r²SCAN gives Cu3CrS4 (P-43m) a theoretical band gap of 0.00 eV.

r2SCAN+D4 gives Ga$_{9}$Sb$_{7}$Se$_{9}$ (P3) a theoretical band gap of 0.98 eV.

HSE predicts that CaN9 (P-1) has a theoretical band gap of 0.00 eV.

HSE gives ε-Bi2O3 (Pccn) a theoretical band gap of 3.27 eV. Measurements on Bi2O3 (phase not stated) find a band gap of 2.8 eV (n-type electrode).

r²SCAN gives CsSc$_{10}$Te$_{12}$ (P2$_{1}$/m) a theoretical band gap of 0.00 eV.

r²SCAN gives Ti10Ge7 (P-31m) a theoretical band gap of 0.00 eV.

HSE predicts that BaVO$_{2}$(SeO$_{3}$)F (Pbca) has a theoretical band gap of 4.57 eV.

HSE predicts that vanadium monosulfide (P6$_{3}$/mmc) has a theoretical band gap of 2.63 eV.

DD-RSH-CAM with spin-orbit coupling predicts that RbSb (P21/c) has a theoretical band gap of 1.43 eV. Measurements on RbSb (P212121) find a band gap of 0.88 eV.

HSE gives K$_{9}$Hg$_{5}$TlTe$_{5}$ (P4$_{2}$/m) a theoretical band gap of 1.71 eV.

HSE predicts that type-II clathrate silicon has a theoretical band gap of 1.98 eV. Experimentally, Si (phase not stated) has a band gap of 1.12 eV (near room temperature).

HSE gives delafossite cuprous aluminate (R-3m) a theoretical band gap of 3.48 eV.

HSE gives LiGdSi$_{2}$N$_{4}$ (Pc) a theoretical band gap of 4.64 eV.

G0W0 with spin-orbit coupling predicts that lithium stannate (C2/m) has a theoretical band gap of 6.02 eV.

HSEsol gives SmZnAsO (R-3m) (remark: 4f levels left out) a theoretical band gap of 1.46 eV. As measured, SmZnAsO (P4/nmm) has a band gap of 1.9 eV (optical).

HSE predicts that Be$_{9}$Zn$_{3}$As$_{4}$Te$_{6}$ (C222) has a theoretical band gap of 1.45 eV.

HSEsol gives SnTeO$_{4}$F$_{2}$ (P-42$_{1}$m) a theoretical band gap of 3.61 eV.

HSE predicts that YSc$_{7}$V$_{8}$O$_{32}$ (I-42m) has a theoretical band gap of 4.28 eV.

r²SCAN predicts that Sc$_{2}$ZrTl$_{2}$B$_{4}$ (P-3m1) has a theoretical band gap of 0.00 eV.

HSE gives CuHf$_{3}$V$_{8}$O$_{24}$ (P-1) a theoretical band gap of 2.40 eV.

r2SCAN+rVV10 predicts that Zn5TeS6 (P42/mmc) has a theoretical band gap of 0.00 eV.

HSE gives Bi$_{2}$CoIrSe$_{2}$ (P2$_{1}$) a theoretical band gap of 0.00 eV.

HSE predicts that RbBa$_{2}$IO$_{6}$ (R-3) has a theoretical band gap of 4.65 eV.

HSE predicts that AgMg$_{2}$GaS$_{4}$ (I-42m) has a theoretical band gap of 3.27 eV.

HSE gives ordered SbTe$_{0.5}$Se$_{1.5}$ (P1) a theoretical band gap of 1.06 eV.

r2SCANh gives Cu$_{16}$InB$_{15}$Se$_{16}$S$_{16}$ (P1) a theoretical band gap of 2.34 eV.

HSE gives HgV$_{2}$TeO$_{8}$ (P2$_{1}$/c) a theoretical band gap of 3.58 eV.

DD-r2SCANH with spin-orbit coupling gives RbK3Cu12Se8 (P-3m1) a theoretical band gap of 2.50 eV.

r²SCAN gives Sc$_{8}$C$_{4}$S$_{2}$IBr (Pmm2) a theoretical band gap of 0.00 eV.

HSE predicts that AgMn14S14At (C2) has a theoretical band gap of 3.13 eV.

r²SCAN predicts that TlGe$_{23}$Si$_{11}$O$_{68}$(AsO$_{4}$) (P1) has a theoretical band gap of 3.54 eV.

DD-RSH-CAM with spin-orbit coupling predicts that Li2CaSn2Te4 (R-3m) has a theoretical band gap of 1.45 eV.